crystal & space group & method & result & experiment \\
\hline
cotunnite-type CaH2 & Pnma & HSE06 & calculated direct band gap 4.88 eV & - \\
MnAlSi & Fdd2, no. 43 & r2SCAN & volume per atom 12.4 Å^3/atom & - \\
NiF3 & Imma & r2SCAN+U & largest site-resolved magnetic moment 1.34 Bohr magnetons; saturation magnetization 0.19 T; absolute DOS spin polarization at E$_{F}$ 100 %; energy of the lowest non-ferromagnetic order relative to the ferromagnetic state 23 meV per magnetic atom & - \\
RbTl(SO$_{4}$)$_{2}$ & R32, no. 155 & HSE06 & calculated band gap 3.90 eV & - \\
Zr5NbSn2 & P-4m2 & r2SCAN & formation energy -0.34 eV per atom & - \\
MnMo(BO$_{3}$)$_{2}$ & R-3, no. 148 & r2SCAN+U & largest site-resolved magnetic moment 4.30 Bohr magnetons; saturation magnetization 0.35 T & - \\
SbNH$_{3}$Cl$_{7}$ & P1, no. 1 & r2SCAN & volume per atom 21.7 Å^3/atom & - \\
CaBe2O3 & Cmc21 & HSE06 & magnetic moment per atom 0.00 μB per atom & - \\
SmLuP$_{2}$ & R-3m, no. 166 & r2SCAN & density 7.07 g cm⁻³; E$_{compound}$ − E$_{competing}$ phases 11 meV atom⁻¹; DOS(E$_{F}$) 0.09 per eV per atom & - \\
AlSCl & P3m1, no. 156 & rev-vdW-DF2 & volume per atom 23.3 Å^3/atom & - \\
silver chromium diselenide & R3m, no. 160 & HSE06 & calculated direct band gap 1.93 eV & AgCrSe2 (R3m): smallest direct gap 0.84 eV (film, 100 nm, optical absorption edge) \\
Mg5Fe2H12 & Cm & r2SCAN & magnetic moment per atom 0.00 μB per atom & - \\
Cu$_{3}$FePdO$_{8}$ & R-3m, no. 166 & r2SCAN & volume per atom 10.7 Å^3/atom & - \\
Rb2CrVCl6 & I4/mmm & r2SCAN+rVV10 & magnetic moment per atom 0.00 μB per atom & - \\
Li$_{3}$Fe$_{2}$O$_{5}$ & C2/m, no. 12 & r2SCAN & magnetic moment per atom 0.00 μB per atom & - \\
Li$_{4}$Sr$_{3}$Mn$_{2}$N$_{6}$ & C2/m, no. 12 & r2SCAN & magnetic moment per atom 0.00 μB per atom & - \\